compound	symmetry	system	expt.	theory	cell volume per atom [Å3/atom]
TiPb2SiO6	P4/mmm, #123	-	-	DFT (PBEsol)	11.2
CuAu3	Pmmn, #59	+1.6% (001) biaxial strain	unstrained CuAu3 (Pm-3m): volume 15.76 Å³/atom (diffraction)	DFT (r2SCAN)	16.4
Hg5Cd	P-62m, #189	-	-	DFT (PBEsol)	23.0
VRbCs2F6	P-1, #2	-	-	PBE+U	20.9
Nb2TaSi2	P4/mbm, #127	+1.6% (110) biaxial strain	-	DFT (r2SCAN)	16.1
C4H16Cl6N2Pt	Immm, #71	at 4 gigapascals	-	rVV10	10.7
PbTiScN	P-6m2, #187	-	-	DFT (r2SCAN)	16.2
Cd2N	Pbcn, #60	-	-	DFT (r2SCAN)	16.9